DFT results

| Formula | Space group | System | expt. | Theory | Remark | Result |
|---|---|---|---|---|---|---|
| Co2Cu(001) surface | P2/m, monoclinic | film 6.1 angstroms in thickness | - | rev-vdW-DF2 | - | density of states within about 0.2 eV of the Fermi level 1.042 states/eV per atom; spin polarisation near the Fermi level -69.18 %; largest spin moment on one atom 1.688 μB |
| Mg2HgZnTe4 | C2 | - | - | GGA-PBE | - | volume 33.7 Å³/atom |
| ordered W0.5Mo0.5Al5 | P312, trigonal | Pb_Al defect (site 3 of 5), 1/30 substitution | - | GGA-PBE | - | density of states within about 0.4 eV of the Fermi level 0.200 states/eV per atom |
| ordered CoGe0.5Si0.5(001) surface | P2_1, monoclinic | film 17.8 angstroms in thickness | - | GGA-PBEsol | doubtful: it includes the strain energy of another functional's geometry | surface energy 2.20 J/m2 |
| RuPt | R-3m | under +1% of biaxial strain in the (0001) plane ({111} on the underlying cubic axes) | - | GGA-PBEsol | - | lattice constant a 2.746 Å; lattice constant c 13.19 Å |
| Ta3N5 (tantalum(V) nitride) | Cmcm, orthorhombic | (010) face, film 10.2 angstroms in thickness | - | PET-OMAD-S+D3(BJ) (machine-learned potential) | - | surface energy 2.17 J/m2 |
| InBNSb | R3m, rhombohedral | C_N defect, 1/7 substitution | - | r²SCAN | - | substitution energy 1.10 eV |
| ZrSi2 | Cmcm | (001) surface, 5.5 Å film | - | r²SCAN | - | density of states within about 0.2 eV of the Fermi level 0.473 states/eV per atom |
| Cd4S2TeSe | I-42m, tetragonal | - | - | PET-OMat-S+D3(BJ) (machine-learned potential) | - | transverse speed of sound in a polycrystal 1.607 km/s; elastic Debye temperature 177.3 K |
| ZnO (zinc(II) oxide) | - | (10-10) face, film 11.2 angstroms in thickness | - | GGA-PBEsol | - | mean distance to the nearest neighbour 1.918 Å; distance between the film's outermost nuclei 9.378 Å; shortest distance between two atoms 1.845 Å |
| CoAs | Pnma | (001) surface, 11.7 Å film | - | LDA | - | work function 4.95 eV |
| Sb2Se3 (antimony(III) selenide) | Pnma, orthorhombic | 2D form, 2-layer | bulk Sb2Se3 (orthorhombic, Pnma): band gap = 1.2 eV (0 K, approximate) | HSE06@PBE | - | theoretical band gap 1.20 eV |
| IrCoAl2(110) surface | Fm-3m, cubic | film 4.1 angstroms in thickness | - | RPBE | doubtful: it includes the strain energy of another functional's geometry | surface energy 1.94 J/m2 |
| WMoSeTe3 | C2/m | sheet, 1 layer | - | rev-vdW-DF2 | - | mean distance to the nearest neighbour 2.637 Å; height between the outermost atoms 3.712 Å; lattice constant a 3.476 Å; lattice constant b 6.007 Å |
| W2Mo2Se7Te | P3m1 | - | - | PBE+D3(BJ) | - | lattice constant a 3.301 Å; lattice constant c 25.74 Å |
| GeFe2O4 | Fd-3m, cubic | - | ordered moment = 4.05 μB (for Fe, 1.8 K, neutron powder diffraction) | PBE+U | - | largest spin moment on one atom 3.576 μB |
| In2GaSb3 | P3m1 | neutral Ga vacancy, 24-atom cell, from the pure elements | - | LDA | - | formation energy 2.07 eV |
| Si3GeSn2 | P3m1, trigonal | - | - | GGA-PBE | doubtful | elastic constant C44 34.83 GPa; Poisson's ratio (Hill average) 0.226; Vickers hardness (empirical estimate) 6.002 GPa; longitudinal speed of sound in a polycrystal 5.159 km/s; transverse speed of sound in a polycrystal 3.071 km/s; elastic Debye temperature 342.1 K |
| Sr3VRuO7 | I4mm | neutral V interstitial, 24-atom cell, from the pure elements | - | r²SCAN | doubtful: it includes the strain energy of another functional's geometry | formation energy 3.22 eV |
| LuCu4Al8 | Immm, orthorhombic | - | - | r²SCAN | - | density of states within about 0.4 eV of the Fermi level 0.252 states/eV per atom |
| antifluorite lithium sulphide | Fm-3m, cubic | - | - | HSE06@PBE | - | theoretical widest gap near the Fermi level 4.315 eV; theoretical gap between filled and empty levels 4.315 eV |
| ordered Ga0.5Al0.5N(11-20) surface | P3m1, trigonal | film 9.4 angstroms in thickness | - | LDA | - | theoretical smallest direct gap 2.347 eV |
| NbWSi4(100) surface | Cmmm, orthorhombic | film 9.1 angstroms in thickness | - | r²SCAN | - | density of states within about 0.2 eV of the Fermi level 0.494 states/eV per atom |
| wurtzite magnesium telluride(11-20) surface | - | film 9.1 angstroms in thickness | - | r2SCAN+rVV10 | - | electron affinity 2.91 eV |
| InAlO3 | Imma, orthorhombic | N_O defect (3-fold site), dopant: N, 8.33% | - | GGA-PBE | - | lattice constant a 5.333 Å; lattice constant b 7.668 Å; lattice constant c 5.109 Å; mean distance from the doped site to its 3 nearest neighbours 2.062 Å; change in volume per atom 1.438 % |
| MgCd2Te3 | P3m1 | As substituting for Te (next to 4 Cd), 1 in 12 | - | GGA-PBE | - | theoretical gap between filled and empty levels 0.000 eV |
| Au4N3Br2Cl | C2, monoclinic | - | - | PBE+D3(BJ) | doubtful: it includes the strain energy of another functional's geometry | formation energy 0.82 eV/atom |
| Sc2TaNbN4 | P-6m2 | (11-20) surface, 6.2 Å film | - | PET-MAD-S 1.6 (machine-learned potential) | - | surface energy 3.03 J/m2 |
| Tl2O (thallous oxide) | - | 2D form | - | LDA | - | electron affinity 4.51 eV |
| CdSnS2 | R3m, rhombohedral | 2D form, 2-layer | - | PBE+D3(BJ) | - | cleavage energy 0.39 J/m2 |
| Al2CO (aluminum monoxycarbide) | P-6m2, hexagonal | v_Al[0] defect (next to 3 C and 2 O), 32-atom cell, μi = μi(pure element) | - | r²SCAN | - | formation energy 6.00 eV |
| layered lithium cobaltate | - | v_Co[0] defect, cell size N_atoms = 28 | - | PBE0 | - | theoretical widest gap near the Fermi level 2.029 eV; theoretical gap between filled and empty levels 1.402 eV; net spin moment of the cell 3 μB; largest spin moment on one atom 0.288 μB |